Crystal & Symmetry & Case & Functional & Remark & Top optical phonon [cm⁻¹] & experiment \\
\hline
ordered ZnS0.5Se0.5 & P-4m2 & - & PBE & without LO-TO splitting & 270 & - \\
Sc2AlN3 & P-3m1 & +0.8% uniaxial strain along [0001] & CHGNet 0.3.0+D3(BJ) (machine-learned potential) & without LO-TO splitting & 671 & - \\
Zr3Hf3N8 & Imm2 & - & PET-MAD-S 1.6 (machine-learned potential) & without LO-TO splitting & 804 & - \\
InTaS2Se2 & Pm & +0.5% biaxial strain in the (100) plane & PBE+D3(BJ) & without LO-TO splitting & 327 & - \\
Sn2Hg3Se4Te & I4mm & - & PET-MAD-S 1.6 (machine-learned potential) & without LO-TO splitting & 155 & - \\
W3Ti2Al4 & C222 & - & EAM (force field) & without LO-TO splitting & 333 & - \\
ThAu2 & P6/mmm & at 1.5 GPa & PBEsol & without LO-TO splitting & 149 & - \\
hcp copper & - & +3% uniaxial strain along [11-20] & GFN1-xTB (tight binding) & without LO-TO splitting & 150 & - \\
Al4SbPAs2 & Pm & -1% biaxial strain in the (001) plane & PBEsol & without LO-TO splitting & 406 & - \\
NbCo2 & Fd-3m & - & PBEsol & without LO-TO splitting & 367 & - \\
Zn2CdHgS4 & P-42m & - & PET-OMat-S (machine-learned potential) & without LO-TO splitting & 289 & - \\
Sn7C & P-43m & -4.5% biaxial strain in the (001) plane & PET-OMat-S (machine-learned potential) & without LO-TO splitting & 423 & - \\
Li2SrGeS4 & I-42m & -1.6% biaxial strain in the (001) plane & LDA & without LO-TO splitting & 429 & - \\
Al4As3Sb & Cm & +1.5% biaxial strain in the (010) plane & PBEsol & without LO-TO splitting & 350 & - \\
gallium(III) arsenide & - & +0.75% biaxial strain in the (110) plane & PBE & without LO-TO splitting & 249 & unstrained GaAs (F-43m): highest zone-centre phonon 269 cm⁻¹ (far-infrared ellipsometry) \\
NbRuSi & F-43m & - & PBEsol & without LO-TO splitting & 268 & - \\
AlB2-type tantalum diboride & - & +3.38% shear strain between [11-20] and [1-100] & r2SCAN & without LO-TO splitting & 847 & - \\
ordered Sn0.25Si0.75O2 & C2 & - & MACE-MPA-0+D3(BJ) (machine-learned potential) & without LO-TO splitting & 1123 & - \\
Al4Te2SeS & Cm & - & PET-OMAD-S+D3(BJ) (machine-learned potential) & without LO-TO splitting & 450 & - \\
Zr2GeSiS2 & P-4m2 & +1.6% biaxial strain in the (001) plane & PET-OMat-S (machine-learned potential) & without LO-TO splitting & 301 & - \\
Pt2Ru2GeSi & R3m & - & SevenNet-l3i5 (machine-learned potential) & without LO-TO splitting & 388 & - \\
hexagonal close-packed yttrium & - & - & PBEsol & without LO-TO splitting & 156 & - \\
TaC & F-43m & +6.75% shear strain between [001] and [110] & PET-MAD-S 1.6 (machine-learned potential) & without LO-TO splitting & 649 & - \\
PbSnS2 & R-3m & - & MACE-MPA-0 (machine-learned potential) & without LO-TO splitting & 218 & - \\
InGaSbAs & R3m & - & PBE & without LO-TO splitting & 207 & - \\
Ga2InAlSb4 & P3m1 & - & MACE-MPA-0 (machine-learned potential) & without LO-TO splitting & 281 & - \\
Mg4GeSiO8 & F-43m & - & PBEsol & without LO-TO splitting & 780 & - \\
cuprite dicopper oxide & - & +3% uniaxial strain along [111], other dimensions held & PET-MAD-S 1.6 (machine-learned potential) & without LO-TO splitting & 630 & unstrained Cu2O (cuprite, Pn-3m): highest zone-centre phonon 605 cm⁻¹ (single crystal, infrared reflectance with Kramers-Kronig transformation) \\
ordered AlTe0.5Se0.5 & R3m & - & LDA & without LO-TO splitting & 446 & - \\
Li4GeSiP4 & Amm2 & - & SevenNet-l3i5 (machine-learned potential) & doubtful: it relaxed to a cell whose proportions differ from the given one's by over 8%; without LO-TO splitting & 511 & - \\
GaCdInO4 & R3m & at 7.5 GPa & PET-OMat-S (machine-learned potential) & without LO-TO splitting & 621 & - \\
AlCl3 & - & sheet, +3% biaxial strain in its plane & PBE & without LO-TO splitting & 454 & - \\